Computed values

DFT-HSE06 predicts that CaTiO₂Se in P3m1 has a calculated direct band gap of 2.281 eV.
DFT (LDA) predicts that SnGeSTe in R3m has a calculated direct band gap of 0.325 eV.
r2SCAN+rVV10 gives SrPbTi2O6 in I-42m (+4.5% biaxial strain in the (001) plane) a calculated direct band gap of 2.141 eV.
GW (G0W0 from PBEsol) gives Ga2TeSe in R3m a calculated direct band gap of 1.011 eV. Measurements on GaTe0.5Se0.5 (alloy, monoclinic, C2/m) find a band gap of 1.8 eV (nanostructure, photoluminescence).
TASK predicts that ordered WS₀.₂₅Se₁.₇₅ in P3m1 (+2.4% uniaxial strain along [1-100]) has a calculated direct band gap of 1.076 eV.
HSE06@PBE predicts that carbon dioxide in P6₂22 has a calculated direct band gap of 8.868 eV.
DFT (LDA) gives HfPtS₄ in P2/m a calculated direct band gap of 0.798 eV.
PBEsol+D3(BJ) predicts that CdZn2SeTe2 in Cm has a calculated direct band gap of 0.624 eV.
DFT-PBE gives ordered Sn₀.₁₂₅Si₀.₃₇₅Ge₀.₅ in P-4m2 (+1.6% uniaxial strain along [001]) a calculated direct band gap of 0.309 eV.
rev-vdW-DF2 gives bismuth antimonate in Cmmm (+1.6% biaxial strain in the (001) plane) a calculated direct band gap of 1.793 eV.
PBE0 predicts that Mo4S3Te5 in Pm has a calculated direct band gap of 2.123 eV.
DFT-PBEsol predicts that MgCdAl₄O₈ in F-43m (on the lattice of MgZnAl4O8) has a calculated direct band gap of 3.931 eV.
HSE06@PBE predicts that Sn₃SO₆ in Cmcm has a calculated direct band gap of 3.469 eV.
mBJ gives Pb₆S₅Se in C2/m a calculated direct band gap of 0.927 eV.
HSE06@PBE gives GaAlAs2 in P3m1 (-0.75% biaxial strain in the (0001) plane) a calculated direct band gap of 1.626 eV.
DFT (LDA) gives magnesium aluminate in R3m a calculated direct band gap of 4.549 eV.
GW (G0W0 from PBEsol) gives 1T-SnSe2 in P-3m1 (-0.75% uniaxial strain along [1-100]) a calculated direct band gap of 1.350 eV. In experiments on unstrained SnSe2 (CdI2 type, P-3m1), the smallest direct gap is 1.62 eV (single crystal, 300 K, forbidden direct transitions, optical absorption edge).
LDA+SOC gives 2H-tungsten diselenide a calculated direct band gap of 1.389 eV. Measurements on it find a smallest direct gap of 1.62 eV (300 K, piezoreflectance).
HSE06@PBE gives GeSiO4 in P21/c (+0.5% uniaxial strain along [100]) a calculated direct band gap of 4.686 eV.
HSE03 gives TaVSe₅ in Pm a calculated direct band gap of 0.763 eV.
HSE06@PBE gives GaAl₂As₃ in I-4m2 (-2% biaxial strain in the (001) plane) a calculated direct band gap of 1.955 eV.
GLLB-SC predicts that InGaO₃ in R3c (+3% biaxial strain in the (11-20) plane, other dimensions held) has a calculated direct band gap of 2.803 eV. In experiments on unstrained InGaO3 (β-Ga2O3 type, C2/m), the band gap is 3.3 eV (approximate).
PBE0@PBE gives Li₂TaNbO₆ in C2 (+3% uniaxial strain along [001]) a calculated direct band gap of 6.718 eV.
DFT-HSE06 predicts that magnesium phosphide in Pn-3m has a calculated direct band gap of 1.870 eV. Experiment gives Mg3P2 (Ia-3) a band gap of 1.6 eV (approximate value).
B3LYP gives TlSbO₃ in R-3 a calculated direct band gap of 3.827 eV.
PBEsol0 predicts that GaScBN₃ in P3m1 has a calculated direct band gap of 4.580 eV.
HSEsol gives H₄MgO₂Cl₂ in C2/m (on the lattice of H4FeO2Cl2) a calculated direct band gap of 6.669 eV.
GLLB-SC predicts that Hf₂ZrS₅Se in P3m1 (+1.5% biaxial strain in the (0001) plane) has a calculated direct band gap of 2.156 eV.
DFT-PBEsol gives YLuSe2F2 in R-3m (+0.8% biaxial strain in the (0001) plane) a calculated direct band gap of 2.773 eV.
PBE+D3 predicts that CaMgF4 in Cmc21 has a calculated direct band gap of 6.696 eV.
PBEsol+D3(BJ) predicts that NaMg₄LaSb₄ in P2/m (on the lattice of NaMg4LaBi4) has a calculated direct band gap of 0.542 eV.
DFT-HSE06 gives bismuth triiodide in P-31m a calculated direct band gap of 2.843 eV. Measurements on BiI3 (R-3) find a smallest direct gap of 1.96 eV (single crystal, spectroscopic ellipsometry).